First-principles data

According to vdW-DF-cx, double perovskite strontium nickel tungstate in I4/m, no. 87 (+2% strain applied along the [001] axis) has a total magnetic moment per atom of 0.20 μB/atom.
At the BEEF-vdW level, MnTe2 (manganese ditelluride) in C2/m, no. 12 shows a total magnetic moment per atom of 1.01 μB/atom.
According to r2SCAN, MnFeCo3Ni2Pd in C2/m has a total magnetic moment per atom of 1.74 μB/atom.
According to N12, Pd7Ni3 in C2/m has a total magnetic moment per atom of 0.43 μB/atom.
According to rMS-RPBEl, Na3Mn2SbO6 in C2/m, no. 12 has a total magnetic moment per atom of 0.00 μB/atom.
At the SOGGA11 level, the cesium molybdenum iodide Cs2MoI6 in P-3m1, no. 164 shows a total magnetic moment per atom of 0.22 μB/atom.
At the r2SCAN level, the strontium chromium oxide SrCrO2 in P4/mmm, no. 123 (-1% biaxial strain parallel to (100)) shows a total magnetic moment per atom of 0.00 μB/atom.
At the optPBE-vdW level, EuAu in Cmcm shows a total magnetic moment per atom of 3.57 μB/atom.
At the HSE06 level, USbSe in P4/nmm, no. 129 shows a total magnetic moment per atom of 0.96 μB/atom. Experiment gives USbSe (P4/nmm) a saturation moment per atom of 0.56 μB (5 K, spontaneous moment from easy-axis magnetisation).
At the r2SCAN level, the Mn-Zn-Ga compound Mn5ZnGa4 in P4/mmm, no. 123 (+1.6% biaxial strain parallel to (001)) shows a total magnetic moment per atom of 1.40 μB/atom.
According to r2SCAN, Co3PdNi2 in P3m1 has a total magnetic moment per atom of 1.21 μB/atom.
At the r2SCAN level, TlNiAlF6 in P312 (+2.4% biaxial strain in the (0001) plane) shows a total magnetic moment per atom of 0.22 μB/atom.
At the AM05 level, the Fe-Co-Pt-Ni compound FeCoPtNi5 in Pmm2, no. 25 shows a total magnetic moment per atom of 1.00 μB/atom.
According to PBEsol, the Cr-Pd-Au compound CrPd4Au3 in I4/mmm, no. 139 (AFM stacking of FM (001) layers) has a total magnetic moment per atom of 0.00 μB/atom.
At the LDA level, the cobalt iron silicide Co2FeSi in P4_2/mmc, no. 131 shows a total magnetic moment per atom of 1.18 μB/atom. In the lab, Co2FeSi (L2_1, Fm-3m) shows a saturation moment per atom of 1.5 μB (5 K, bulk, prepared at 1000 C).
At the PBEsol level, Ce2Se2BrCl in P-4m2, no. 115 (-2% strain applied along the [001] axis) shows a total magnetic moment per atom of 0.32 μB/atom.